Computed values

Formula & Space group & Case & Functional & Remark & Result & measured \\
\hline
HfAsI & #156 & -1% equibiaxial strain in (0001) & PBE+D3(BJ) & - & total energy per atom referenced to zero strain 1.941 meV/atom; mean in-plane stress (negative in compression) -1.131 GPa & - \\
K5AgSe3 & P-62m & - & hybrid DFT (HSE06) & - & computed energy band gap 1.92 eV & - \\
GeSiS4 & I-4 & +1% biaxial strain in the (001) plane & DFT (PBEsol) & doubtful & hole effective mass (harmonic mean over directions) 1.113 m0 & - \\
Mo2SSe3 & #156 & uniaxially strained by +3.6% along [0001] & PBE+D3(BJ) & - & hole effective mass (harmonic mean over directions) 1.546 m0; total energy per atom referenced to zero strain 3.605 meV/atom; uniaxial stress (tension positive) 1.729 GPa & - \\
β-quartz GeO2 & P6222 & - & DFT (r2SCAN) & - & ΔE_f -1.71 eV per atom & GeO2 (hexagonal, P3121): formation enthalpy = -132.2 kcal/mol (298 K) \\
Sn3GeSe4 & #6 & -1% equibiaxial strain in (001) & r²SCAN+rVV10 & - & distance from tin to the furthest atom in its first coordination sphere 2.801 Å; strain perpendicular to the (001) plane 0.489 % & - \\
thortveitite-type Mg2As2O7 & C2/m & - & DFT (PBEsol) & - & lattice parameter a 6.517 Å; b-axis lattice constant 8.582 Å; unit-cell edge length c 4.782 Å; density 3.953 g/cm3; average distance from each atom to its closest neighbor 1.756 Å; interaxial angle β in the conventional cell 102.8 degrees & a = 6.567, b = 8.524, c = 4.739 Å (X-ray diffraction, on the paper's own axes), density = 4.004 g/cm³ (thortveitite type, X-ray density) \\
Ba2PbSn3O9 & #123 & +3% [100] uniaxial strain, lateral dimensions fixed & DFT (r2SCAN) & doubtful & hole effective mass (harmonic mean over directions) 1.171 m0; total energy per atom referenced to zero strain 9.749 meV/atom & - \\
WMo3N4 & #12 & - & DFT (r2SCAN) & - & average volume per atom 10.1 Å³/atom & - \\
Ba2LaIrO6 & #148 & -2.4% equibiaxial strain in (0001) & revPBE & - & magnetization M 0.20 Bohr magnetons per atom & - \\
Ga4Sb3As & #215 & uniaxially strained by +2% along [001] & SevenNet-l3i5 (machine-learned potential) & - & total energy per atom referenced to zero strain 1.366 meV/atom; uniaxial stress (tension positive) 0.795 GPa & - \\
WVGe2Si2 & P4mm & - & MACE-MPA-0 (machine-learned potential) & - & G_Hill 123.4 GPa; Hill-averaged Young's modulus 297.6 GPa; elastic constant C11 309.5 GPa; elastic constant C12 116.6 GPa; elastic constant C13 80.32 GPa; elastic constant C33 342.0 GPa & - \\
WSSe & #164 & uniaxially strained by -2.4% along [1-100] & PBE+D3(BJ) & without LO-TO splitting & ω_max(Γ) 426 cm-1 & WSSe (Janus 2H-type monolayer, P3m1): highest zone-centre phonon = 423 cm⁻¹ (monolayer, 10 K, Raman) \\
L12 ScPt3 & #221 & - & CHGNet 0.3.0 (machine-learned potential) & - & average volume per atom 16.3 Å³/atom & volume = 15.45 Å³/atom (diffraction) \\
Cd2SnGeO6 & #146 & - & SevenNet-l3i5+D3(BJ) (machine-learned potential) & without LO-TO splitting & ω_max(Γ) 695 cm-1 & - \\
eta2-AlCu & - & +2.4% (100) biaxial strain, out-of-plane dimension fixed & DFT (PBE) & doubtful & total energy per atom referenced to zero strain 12.88 meV/atom & - \\
NaLiO & P63/mmc & - & GW (G0W0 from PBE) & - & computed minimum direct band gap 5.848 eV & - \\
TlGeN2 & #194 & at a pressure of 3 GPa & DFT (PBEsol) & - & average DOS within approximately ±0.2 eV of the Fermi level 0.335 states/eV per atom & - \\
wurtzite InN & P63mc & +1% biaxial strain in the (0001) plane & PBE0 & doubtful: the step to a band edge, which was taken from another method's bands, may not hold here & computed minimum direct band gap 1.378 eV & unstrained InN (P63mc): band gap = 0.7 eV (photoluminescence) \\
CuCo2Ni & #25 & +3.38% shear, axes [100] and [001] & EAM (force field) & - & total energy per atom referenced to zero strain 2.550 meV/atom; τ_shear 2.130 GPa & - \\
GeP & - & 2D sheet, +1% equibiaxial in-plane strain & PBE0@PBE & - & computed energy band gap 2.92 eV & - \\
In4C2TeSe & #160 & - & DFT (PBEsol) & - & lattice parameter a 3.904 Å; unit-cell edge length c 84.32 Å; density 6.175 g/cm3; average distance from each atom to its closest neighbor 2.333 Å & - \\
Al2O3 & #148 & - & vdW-DF & - & computed energy band gap 5.65 eV & Al2O3 (α, R-3c): band gap = 8.8 eV (300 K) \\
InGa2Al3As6 & #157 & - & DFT (PBE) & - & min. optical phonon freq. at Γ (imag. as negative) 59.03 cm-1 & - \\
Tl2FBr & #123 & - & DFT (PBEsol) & - & ΔE_f -1.07 eV per atom & - \\
In2GaAlO6 & #146 & - & MACE-MPA-0 (machine-learned potential) & - & elastic constant C44 75.43 GPa & - \\
Mn3IrAl3Sn & P-6m2 & -1.6% biaxial strain in the (0001) plane & MACE-MPA-0 (machine-learned potential) & - & average volume per atom 14.2 Å³/atom & - \\
cubic SrSi2 & - & - & DFT (PBE) & - & average volume per atom 23.6 Å³/atom & volume = 23.26 Å³/atom (diffraction) \\
Hg8SSe3Te4 & C2/m & - & DFT (PBEsol) & - & average Hg-site bond length (6 nearest neighbors) 2.910 Å & - \\
CaAgNiF6 & #163 & - & PBE+U & - & lattice parameter a 5.522 Å; unit-cell edge length c 9.739 Å & - \\
Ga3Al2As2Sb3 & Imm2 & - & HSE06@PBE & - & computed minimum direct band gap 0.999 eV & - \\
Cd2Zn2S3Se & #156 & - & HSE06@PBE & - & computed minimum direct band gap 2.276 eV & - \\